DFT results

Compound & Space group & lab value & Method & Result \\
\hline
orthorhombic VWPt2 & Cmmm, orthorhombic & - & r²SCAN & plasma frequency 4.15 eV; RMS Fermi velocity 4.33 ×10⁵ m/s; interconnect figure of merit ρλ 14.2 ×10⁻¹⁶ Ω m²; lowest free-carrier plasma energy 3.85 eV; largest principal plasma frequency 4.41 eV; product of resistivity and electron mean free path along the most favourable axis 13.7 ×10⁻¹⁶ Ω m² \\
SrB$_2$O$_4$ & #66 & SrB2O4 (Pbcn): refractive index = 1.65 (powder, at 589 nm, middle principal value, grain immersion), refractive index = 1.66 (powder, at 589 nm, greatest principal value, grain immersion) & r2SCAN shifted to the HSE06 gap & refractive index along the a axis at 589 nm 1.66; refractive index n$_b$ at 589 nm 1.65; n$_c$(589 nm) 1.65 \\
Ba$_{10}$SrCa$_6$ & #12 & - & r²SCAN & d(log moment)/d(log volume) 0.05; bulk modulus −V(∂P/∂V) 9.9 GPa \\
Fe$_3$O$_4$F$_2$ & #12 & - & r2SCAN+U & modulus of elasticity in shear 74.8 GPa; modulus of elasticity 194 GPa; Poisson's ratio 0.30; ρ 4.68 g/cm³; bulk modulus −V(∂P/∂V) 152 GPa; elastic anisotropy (universal index) 1.7 \\
Cu$_2$Au$_4$GaSb & #166 & - & r²SCAN & unscreened Drude plasma frequency ħω_p 6.06 eV; smallest principal Drude plasma energy ħω_p 5.74 eV; lowest-energy plasmon 11.86 eV; plasmonic figure of merit −ε′/ε″ at 633 nm 0.84; solar absorptance at zero transmittance 28 %; luminous transmittance T$_{lum}$ for a 10 nm thin film 23 % \\
InNbF6 & R-3m & - & r2SCAN shifted to the HSE06 gap & n(0) 1.71; electronic part of the relative permittivity (ε$_{el}$) 2.91; refractive index n (λ = 589 nm) 1.75; birefringence in the long-wavelength limit 0.029; optical anisotropy Δn (589 nm) 0.034; Abbe number V$_d$ 24 \\
Ca$_2$Au$_2$Sn & #71 & - & r²SCAN & Au–Au nearest-neighbor distance 2.75 angstrom; NN Au–Sn separation 2.89 angstrom; NN Ca–Au separation 3.11 angstrom \\
Pd$_2$TiIn & #123 & - & r²SCAN & electric field gradient V$_{zz}$ at Pd -7.23 ×10²¹ V/m²; EFG asymmetry parameter η at the Pd site 0.00; magnitude of the Pd quadrupole coupling constant 115 MHz; Pd NQR frequency ν$_{NQR}$ (highest line) 34.6 MHz; electric field gradient V$_{zz}$ at Ti 1.52 ×10²¹ V/m²; EFG asymmetry parameter η at the Ti site 0.00 \\
Ce$_2$OS$_2$ & #62 & - & r2SCAN shifted to the HSE06 gap & n(0) 2.24; electronic part of the relative permittivity (ε$_{el}$) 5.03; refractive index n (λ = 589 nm) 2.35; birefringence in the long-wavelength limit 0.106; optical anisotropy Δn (589 nm) 0.144; direct absorption edge (α = 1 μm⁻¹) 2.47 eV \\
PbMn$_3$(CO$_3$)$_4$ & #155 & - & r2SCAN+U & calculated minimum vertical gap between the valence and conduction bands 4.02 eV; calculated fundamental gap including spin–orbit effects 3.30 eV \\
KMgIrCl$_6$ & #163 & - & r2SCAN + SOC & spin-splitting energy ΔE (VB) 0.00 meV; linear-in-k valence-band spin-splitting parameter 0.00 eV Å; energy separation of the spin-split conduction bands 0.00 meV; conduction band spin splitting parameter α$_c$ 0.00 eV Å \\
Ca$_3$AuGe$_3$ & #12 & - & r²SCAN & incompressibility 56 GPa \\
ScMg2 & Cmcm & - & r²SCAN & m(Sc) 0.12 Bohr magnetons \\
BiCdSe$_2$Br & #62 & - & r2SCAN+rVV10 & electric field gradient V$_{zz}$ at Bi -26.6 ×10²¹ V/m²; EFG asymmetry parameter η at the Bi site 0.04; magnitude of the Bi quadrupole coupling constant 272 MHz; Bi NQR frequency ν$_{NQR}$ (highest line) 45.3 MHz; electric field gradient V$_{zz}$ at Cd -6.43 ×10²¹ V/m²; EFG asymmetry parameter η at the Cd site 0.21 \\
Ho$_5$Si$_3$C & #193 & - & r²SCAN & enthalpy of formation -0.74 eV/atom \\
Ca2ZnGe & P21/m & - & r²SCAN & incompressibility 44 GPa \\
K2VCl4F2 & C2/m & - & HSE06 & magnitude of the largest V magnetic moment within atomic spheres 0.76 Bohr magnetons \\
YCo4B4 & P42/nmc & - & r²SCAN & electric field gradient V$_{zz}$ at B -0.59 ×10²¹ V/m²; EFG asymmetry parameter η at the B site 0.31; magnitude of the B quadrupole coupling constant 0.583 MHz; B NQR frequency ν$_{NQR}$ (highest line) 0.296 MHz \\
Mn2Au8In & C2/m & - & r²SCAN & calculated fundamental gap including spin–orbit effects 0.00 eV \\
SnPO$_4$ & #14 & - & r²SCAN & K/μ 1.26; compressional wave velocity 4.98 km s⁻¹; S-wave velocity V$_S$ 3.09 km s⁻¹; mean sound velocity v$_m$ 3.41 km s⁻¹; Debye temperature θ$_D$ 427 K; minimal lattice thermal conductivity (k$_{min}$) 1.1 W/m-K \\
Mn12Rh4N & P2/m & - & r²SCAN & NN Mn–N separation 1.94 angstrom; Mn–Mn nearest-neighbor distance 2.57 angstrom; NN Mn–Rh separation 2.63 angstrom \\
Y$_2$Pt$_6$Sn & #12 & - & r²SCAN & lightness (L*) 80; CIELAB a* -1; yellowness (b*) 2; colour coordinate C* (CIELAB) 2 \\
CaLa2Au6 & P6/mmm & - & r²SCAN & total DOS at the Fermi energy calculated with SOC 0.69 per eV per atom \\
Na2Li3TlBr6 & C2/m & - & r2SCAN+rVV10 & energy above hull (E$_{hull}$) 45 meV atom⁻¹; cohesive energy E$_c$ 3.11 eV/atom; ρ 4.19 g/cm³; formation enthalpy with spin-orbit coupling -1.567 eV/atom \\